DFT results

Task: estimate the r²SCAN+D4 result for SbBr2F (space group #4).
Answer: magnetic moment per atom 0.00 μ_B/atom

Task: estimate the r²SCAN result for BaNiP (space group #194).
Answer: B_0 74 GPa

Task: estimate the r²SCAN+rVV10 result for CaPbF6 (space group P42/m).
Answer: magnetic moment per atom 0.00 μ_B/atom

Q: What does r²SCAN give for Sc2HfAu4Al2 (space group #38) (NSP calculation)?
A: The crystal density is 11.15 g cm⁻³, the cohesive energy is 4.68 eV/atom and the DOS(E_F) is 0.35 per eV per atom.

Task: estimate the HSEsol result for Li2BaSiSe4 (space group #40).
Answer: calculated direct gap E_g^dir 3.54 eV, crystal density 4.09 g cm⁻³ and energy above the convex hull of competing phases 23 meV atom⁻¹
Experimentally, Li2BaSiSe4 (tetragonal, I-42m) has a band gap of 2.47 eV and a density of 4.16 g/cm³ (calculated from X-ray cell).

Task: estimate the r²SCAN+U result for KFe4O7 (space group #149).
Answer: magnetic moment per atom 0.00 μ_B/atom

Q: What does r²SCAN+D4 give for Y3SbSe6 (space group Pm)?
A: The magnetic moment per atom is 0.00 μ_B/atom.

Task: estimate the GGA-PBE result for Cs2TlLuF6 (space group #225).
Answer: ΔH_f -3.09 eV/atom

Task: estimate the r²SCAN+U result for FeO(OH)2 (space group #1).
Answer: ΔH_f -1.10 eV/atom

Task: estimate the r²SCAN result for MoNi5Be4 (space group P4/mmm).
Answer: ΔH_f -0.37 eV/atom

Q: What does r²SCAN give for TaReGe (space group #46)?
A: The magnetic moment per atom is 0.00 μ_B/atom.

Q: What does r²SCAN give for CaRhPdB2 (space group #22)?
A: The crystal density is 6.08 g cm⁻³, the cohesive energy is 5.31 eV/atom and the DOS(E_F) is 0.26 per eV per atom.

Task: estimate the GGA-PBE result for boron carbide (space group #8).
Answer: modulus of elasticity in shear 199 GPa and tensile modulus 466 GPa
Experiment gives B4C (rhombohedral boron carbide, R-3m) a shear modulus of 195.7 GPa (ceramic, 300 K, resonant ultrasound spectroscopy). Experiment gives B4C (rhombohedral, R-3m) a Young's modulus of 450 GPa (293 K).

Q: What does r²SCAN give for AgReO4 (space group I41/a)?
A: The magnetic moment per atom is 0.00 μ_B/atom.

Task: estimate the r²SCAN result for Cu3MnO5 (space group #10).
Answer: crystal density 5.91 g cm⁻³, energy above the convex hull of competing phases 19 meV atom⁻¹, cohesive energy 4.39 eV/atom and DOS(E_F) 0.05 per eV per atom

Task: estimate the r²SCAN result for TiVN2 (space group #141) (NSP calculation).
Answer: modulus of elasticity in shear 124 GPa and tensile modulus 332 GPa

Q: What does r²SCAN give for Rb3La2Ta3O12 (space group #160)?
A: The ΔH_f is -3.05 eV/atom.

Q: What does r²SCAN+rVV10 give for KAuBr3 (space group #139)?
A: The volume is 31.8 Å3/atom.

Q: What does LDA against the same mixture give for LuZrNS2 (space group #14) (compare: mixture)?
A: The E(compound) − E(competing-phase mixture) in DFT-LDA is 64 meV atom⁻¹.

Task: estimate the r²SCAN with independent particles and HSE06's gap, at 589 nm result for CaEu4Br4F6 (space group #139) (gap: HSE06, wavelength: 589, thickness: 500).
Answer: refractive index at 589 nm (for photon energies below the direct gap) 1.83 and refractive-index anisotropy Δn at 589 nm (when below the direct energy gap) 0.065

Q: What does r²SCAN+rVV10 give for RhI2Br (space group #12)?
A: The exfoliation energy per unit area is 14.7 meV/Å², the ionisation energy of a free-standing layer is 5.97 eV, the net sheet magnetisation of a free-standing layer is 0 μB per nm², the calculated ΔE (lowest direct gap − fundamental gap, free-standing 1L) is 0.04 eV and the calculated E_g(monolayer) − E_g(bulk) is 0.46 eV.

Q: What does GGA-PBE give for La5NiPb3 (space group #193)?
A: The calculated energy band gap is 0.00 eV.

Task: estimate the GGA-PBE result for NaBaPdH3 (space group #194).
Answer: ΔH_f -0.43 eV/atom

Q: What does r²SCAN+rVV10 give for cubic double perovskite cesium silver indium bromide?
A: The crystal density is 4.88 g cm⁻³, the energy above the convex hull of competing phases is -9 meV atom⁻¹ and the cohesive energy is 3.00 eV/atom.

Task: estimate the HSE result for BaSrH2Cl2 (space group P4/nmm).
Answer: calculated energy band gap 4.70 eV

Q: What does r²SCAN give for Li2FeSiO4 (space group Pmn21)?
A: The highest magnetic moment on any atom is 3.26 Bohr magnetons, the saturation magnetization is 0.00 T and the energy gain of the FM state over the most stable alternative spin configuration is -7 meV per magnetic atom.

Task: estimate the HSE06+D3 result for CsLa2I4Br (space group I4/mcm).
Answer: volume 35.9 Å3/atom

Q: What does GGA-PBE give for potassium hexafluorotantalate (space group #225)?
A: The crystal density is 2.82 g cm⁻³, the energy above the convex hull of competing phases is -70 meV atom⁻¹ and the cohesive energy is 5.29 eV/atom.

Q: What does PBEsol+DMFT at 600 K with no U on the anions give for K3NiO3 (space group #12) (double counting: following, kelvin: 600)?
A: The share of the density of states projected onto magnetic ions at the poorer gap edge in dynamical mean-field theory (0 if there is no gap or a wide band sets it) is 40 %.

Q: What does r²SCAN give for europium(II) sulfate (space group #63)?
A: The ΔH_f is -2.35 eV/atom.

Task: estimate the HSE result for LiYTeSe (space group #160).
Answer: calculated direct gap E_g^dir 3.02 eV

Task: estimate the r²SCAN+rVV10 result for La3Au3Bi4 (space group #220).
Answer: volume 27.6 Å3/atom